Simulation summary

GFN1-xTB (tight binding) run on hcp iridium, external pressure of 5 GPa finished: wavenumber of the lowest-lying optical phonon at the Brillouin zone centre (negative if imaginary) = 69.84 1/cm
MACE-MPA-0 (machine-learned potential) run on Zr2Rh4AlSb [R-3m] finished: wavenumber of the lowest-lying optical phonon at the Brillouin zone centre (negative if imaginary) = 15.39 1/cm
GGA-PBE run on monoclinic GaAlN2 [Cm] finished: wavenumber of the lowest-lying optical phonon at the Brillouin zone centre (negative if imaginary) = 151.6 1/cm, relative permittivity εr (electronic contribution, averaged over directions) = 5.191, directionally averaged long-wavelength refractive index = 2.278 [measured: Al0.5Ga0.5N (alloy, P63mc): electronic permittivity 4.4 (film, in the basal plane, infrared ellipsometry)]
r²SCAN run on trigonal WSiC2 [P3m1], +2.25% isotropic strain within the (0001) plane finished: wavenumber of the lowest-lying optical phonon at the Brillouin zone centre (negative if imaginary) = 164.2 1/cm
GGA-PBEsol run on InAlO3 [R-3c] finished: wavenumber of the lowest-lying optical phonon at the Brillouin zone centre (negative if imaginary) = -140.7 1/cm
r2SCAN+rVV10 run on 1T-tantalum disulphide, [1-100] axis strained uniaxially by +1% finished: wavenumber of the lowest-lying optical phonon at the Brillouin zone centre (negative if imaginary) = 220.8 1/cm
GGA-PBEsol run on Th3Ge2 [P4/mbm], -2.25% biaxial strain in the (001) plane, other dimensions held finished: wavenumber of the lowest-lying optical phonon at the Brillouin zone centre (negative if imaginary) = 61.85 1/cm
GGA-PBE run on tetragonal Rb2PbSnI6 [P4/mmm], fixed Cs2PbSnI6 cell finished: wavenumber of the lowest-lying optical phonon at the Brillouin zone centre (negative if imaginary) = -40.58 1/cm
MACE-MPA-0 (machine-learned potential) run on tetragonal PbCaRuO4 [I4mm] finished: wavenumber of the lowest-lying optical phonon at the Brillouin zone centre (negative if imaginary) = -62.13 1/cm
PBEsol+D3(BJ) run on alpha-trimagnesium diantimonide finished: wavenumber of the lowest-lying optical phonon at the Brillouin zone centre (negative if imaginary) = 81.07 1/cm
MACE-MPA-0+D3(BJ) (machine-learned potential) run on rutile tin(IV) oxide finished: wavenumber of the lowest-lying optical phonon at the Brillouin zone centre (negative if imaginary) = 99.14 1/cm
GGA-PBEsol run on delta2-molybdenum mononitride, [0001] axis strained uniaxially by -0.5% finished: wavenumber of the lowest-lying optical phonon at the Brillouin zone centre (negative if imaginary) = 126.5 1/cm
MEAM (force field) run on hcp cobalt metal [P6_3/mmc], +1.2% isotropic strain within the (0001) plane finished: wavenumber of the lowest-lying optical phonon at the Brillouin zone centre (negative if imaginary) = 159.8 1/cm
MACE-MPA-0 (machine-learned potential) run on monoclinic InScAl2O6 [P2_1/c] finished: wavenumber of the lowest-lying optical phonon at the Brillouin zone centre (negative if imaginary) = -100.1 1/cm
SevenNet-l3i5+D3(BJ) (machine-learned potential) run on tetragonal In2PAs [P-4m2], +4.5% shear, axes [001] and [100] finished: wavenumber of the lowest-lying optical phonon at the Brillouin zone centre (negative if imaginary) = 59.94 1/cm
Stillinger-Weber (force field) run on Cd3ZnS4 [P-43m], +1% biaxial strain in the (001) plane, other dimensions held finished: wavenumber of the lowest-lying optical phonon at the Brillouin zone centre (negative if imaginary) = 128.7 1/cm
PET-OMat-S+D3(BJ) (machine-learned potential) run on tetragonal Cd2HgS3 [I-4m2], +1% isotropic strain within the (001) plane finished: wavenumber of the lowest-lying optical phonon at the Brillouin zone centre (negative if imaginary) = 33.77 1/cm
SevenNet-0 (machine-learned potential) run on orthorhombic Ta2NbP3 [Amm2] finished: wavenumber of the lowest-lying optical phonon at the Brillouin zone centre (negative if imaginary) = 70.14 1/cm
MACE-MPA-0 (machine-learned potential) run on monoclinic LaScTa2S8 [Cm] finished: wavenumber of the lowest-lying optical phonon at the Brillouin zone centre (negative if imaginary) = -41.55 1/cm
GGA-PBE run on tetragonal Ba3ZrSn2O9 [P4/mmm], +1.2% isotropic strain within the (001) plane finished: wavenumber of the lowest-lying optical phonon at the Brillouin zone centre (negative if imaginary) = 66.53 1/cm, relative permittivity εr (electronic contribution, averaged over directions) = 4.918, directionally averaged long-wavelength refractive index = 2.218
PET-OMat-S (machine-learned potential) run on SnSSe, 2D slab finished: wavenumber of the lowest-lying optical phonon at the Brillouin zone centre (negative if imaginary) = 128.9 1/cm
SevenNet-l3i5 (machine-learned potential) run on TiMoN2 [P4/mmm] finished: wavenumber of the lowest-lying optical phonon at the Brillouin zone centre (negative if imaginary) = -157.9 1/cm
WC run on Ge2SSe, 2D slab finished: wavenumber of the lowest-lying optical phonon at the Brillouin zone centre (negative if imaginary) = 75.63 1/cm
GGA-PBE run on tetragonal RbKBrI [P4/mmm], +1.2% isotropic strain within the (001) plane finished: wavenumber of the lowest-lying optical phonon at the Brillouin zone centre (negative if imaginary) = 28.86 1/cm, relative permittivity εr (electronic contribution, averaged over directions) = 2.586, directionally averaged long-wavelength refractive index = 1.608, signed birefringence (nε − nω) = 0.002
GFN1-xTB (tight binding) run on trigonal Ga3Al3P5Sb [P3m1] finished: wavenumber of the lowest-lying optical phonon at the Brillouin zone centre (negative if imaginary) = 26.86 1/cm
GGA-PBE run on SnGeS2 [R-3m] finished: wavenumber of the lowest-lying optical phonon at the Brillouin zone centre (negative if imaginary) = -83.11 1/cm
GGA-PBEsol run on orthorhombic MgCdF4 [Cmmm], -3% isotropic strain within the (010) plane (remark: doubtful) finished: wavenumber of the lowest-lying optical phonon at the Brillouin zone centre (negative if imaginary) = -76.88 1/cm
r²SCAN run on WC-type niobium(III) nitride [P-6m2] finished: wavenumber of the lowest-lying optical phonon at the Brillouin zone centre (negative if imaginary) = 519.4 1/cm
GGA-PBE run on CuAu-I ordered InGaAs2, [110] axis strained uniaxially by -1.5% finished: wavenumber of the lowest-lying optical phonon at the Brillouin zone centre (negative if imaginary) = 58.57 1/cm
r²SCAN run on trigonal Al3PAsSb [P3m1], +2.25% shear, axes [0001] and [11-20] finished: wavenumber of the lowest-lying optical phonon at the Brillouin zone centre (negative if imaginary) = 58.23 1/cm
SevenNet-l3i5+D3(BJ) (machine-learned potential) run on InSe [R3m] finished: wavenumber of the lowest-lying optical phonon at the Brillouin zone centre (negative if imaginary) = 30.62 1/cm
SevenNet-0 (machine-learned potential) run on tetragonal potassium tetrafluoroindate (KInF4) [I4/mcm] (remark: doubtful) finished: wavenumber of the lowest-lying optical phonon at the Brillouin zone centre (negative if imaginary) = -139.5 1/cm